Computed values

Co3PdSi4 (space group R3), +0.5% uniaxial strain along [0001]
functional: r²SCAN
atomic volume: 11.4 Å³/atom

ZnSO4 (space group F-43m), at 3 GPa
functional: PBE
atomic volume: 19.5 Å³/atom
expt.: ZnSO4 (Pnma) at ambient pressure: volume 11.48 Å³/atom (diffraction)

FeCoV2O6 (space group P-1)
functional: PBE+U
atomic volume: 11.7 Å³/atom

ordered MgS₀.₅Se₀.₅ (space group P-4m2), +1% uniaxial deformation along [110]
functional: PBEsol
atomic volume: 24.3 Å³/atom

Ti2TaHfSi4 (space group Pmmm), +1% biaxial strain in the (001) plane
functional: PBE
atomic volume: 15.9 Å³/atom

Al3B5P8 (space group P3m1)
functional: PBE+D3(BJ)
atomic volume: 14.1 Å³/atom

Al₂GaSb₃ (space group Imm2)
functional: LDA
atomic volume: 28.6 Å³/atom

InTl₂I₃ (space group Cmmm)
functional: PET-MAD-S 1.6 (machine-learned potential)
atomic volume: 38.3 Å³/atom

cubic LuH₂
functional: PBE
atomic volume: 10.5 Å³/atom
expt.: volume 10.62 Å³/atom (diffraction)

Cd4SSeTe2 (space group P-42m)
functional: PET-OMat-S+D3(BJ) (machine-learned potential)
atomic volume: 30.7 Å³/atom

zinc-blende InP (space group F-43m)
functional: PBE
atomic volume: 26.8 Å³/atom
expt.: volume 25.03 Å³/atom (diffraction)

InScSi₂O₇ (space group C2)
functional: SevenNet-l3i5 (machine-learned potential)
atomic volume: 12.1 Å³/atom

Hf3TiN4 (space group C2/m), -0.75% biaxial strain in the (010) plane
functional: PBE
atomic volume: 11.2 Å³/atom

Ga4PAs3 (space group Pm)
functional: GFN1-xTB (tight binding)
atomic volume: 23.6 Å³/atom

TiNbAl6 (space group C2/m), -2% biaxial strain in the (100) plane
functional: MACE-MPA-0 (machine-learned potential)
atomic volume: 15.0 Å³/atom

Sn₄FeLi (space group I4/mcm)
functional: PBE
atomic volume: 20.8 Å³/atom

Cr3B4 (space group Immm), +1% biaxial strain in the (001) plane
functional: PBE
atomic volume: 8.1 Å³/atom
expt.: unstrained Cr3B4 (Immm): volume 8.20 Å³/atom (diffraction)

ScAl3N4 (space group Pm-3m), at 8 GPa
functional: r²SCAN
atomic volume: 8.9 Å³/atom

AlSc₃Y₂N₆ (space group Cm)
functional: PBE
atomic volume: 12.2 Å³/atom

Ge₆SiC₅ (space group Cm)
functional: SevenNet-0 (machine-learned potential)
remark: doubtful: it relaxed to a cell whose proportions differ from the given one's by over 8%
atomic volume: 13.4 Å³/atom

Sn₄InAgAu₂ (space group P2/m)
functional: PBEsol
atomic volume: 23.9 Å³/atom

Ti₂ZrBa₃O₉ (space group P4mm), at 15 GPa
functional: r²SCAN
atomic volume: 12.6 Å³/atom

Mg3Hg2ZnSe6 (space group P3m1)
functional: rVV10+SOC
atomic volume: 27.6 Å³/atom

HfZrTiO6 (space group Imm2)
functional: MACE-MPA-0 (machine-learned potential)
atomic volume: 10.6 Å³/atom

AlInPt (space group F-43m), +1.2% (001) biaxial strain
functional: LDA
atomic volume: 19.4 Å³/atom

Ag₅Pt₃ (space group Pm)
functional: EAM (force field)
atomic volume: 16.0 Å³/atom

rhombohedral Sb (space group R-3m)
functional: PBEsol
atomic volume: 29.9 Å³/atom
expt.: volume 29.99 Å³/atom (78 K, diffraction)

Nb2WMoSe8 (space group Imm2)
functional: rev-vdW-DF2
atomic volume: 21.2 Å³/atom

Ni₄B₃ (space group C2/c), -1.5% (100) biaxial strain
functional: PBE
atomic volume: 8.4 Å³/atom
expt.: unstrained Ni4B3 (C2/c): volume 8.52 Å³/atom (diffraction)

MnFe3Ni12 (space group P4/mmm), -0.8% biaxial strain in the (001) plane
functional: MEAM (force field)
atomic volume: 11.2 Å³/atom

Ta3S4 (space group C2/m)
functional: PBE
atomic volume: 17.5 Å³/atom

h-BN
functional: LDA
atomic volume: 8.8 Å³/atom
expt.: volume 9.04 Å³/atom (diffraction)